Simulation summary

Calculations on ZrTaSnS₆ (P3m1) (at 2 GPa) with HISS yield a theoretical energy band gap of 0.00 eV. With r2SCAN, we obtain for NiAs-type IrSn an average volume per atom of 19.4 Å³ per atom. As measured, it has a volume of 19.05 Å³/atom (diffraction). With PET-OMat-S (machine-learned potential), we obtain for Pd₇Cu (Fm-3m) a polycrystalline longitudinal sound velocity of 4.228 km/s, a S-wave velocity of the polycrystalline material of 1.852 km/s and a Debye temperature (elastic) of 252.9 K. With SevenNet-l3i5+D3(BJ) (machine-learned potential), we obtain for K₂FeGeTe₄ (I-42m) (-1% uniaxial strain along [001]) an average volume per atom of 30.5 Å³ per atom. With r2SCAN, we obtain for CaAg₃Ga (I4mm) (on the lattice of BaAg3Ga) a mean density of states in a window of roughly ±0.2 eV centred on E_F of 0.434 states/eV per atom. Calculations on MgZr4Cu (P4/mmm) with r²SCAN+SOC yield an average volume per atom of 21.3 Å³ per atom. With r2SCAN, we obtain for orthorhombic LaGaO3 (Pnma) (-1.5% biaxial strain in the (001) plane) a cell length a of 5.419 Å, a unit-cell parameter b of 7.665 Å, a c of 5.586 Å, a density ρ of 7.346 g/cm^3, a mean nearest-neighbour (NN) spacing of 2.053 Å and a shortest bond length from Ga to its first coordination sphere of 1.959 Å. In experiments on LaGaO3 (Pnma), a = 5.486, b = 7.764, c = 5.514 Å (diffraction, on the paper's own axes). In experiments on unstrained LaGaO3 (perovskite, Pnma), the density is 7.208 g/cm³ (from unit-cell volume). With PET-OMAD-S (machine-learned potential), we obtain for ScCoC₂ (Amm2) a G_H of 106.5 GPa, a polycrystalline Young's modulus (Hill) of 269.5 GPa, an isotropic Poisson ratio (VRH) of 0.266, a polycrystalline longitudinal sound velocity of 7.980 km/s, a S-wave velocity of the polycrystalline material of 4.509 km/s and a Debye temperature (elastic) of 689.9 K.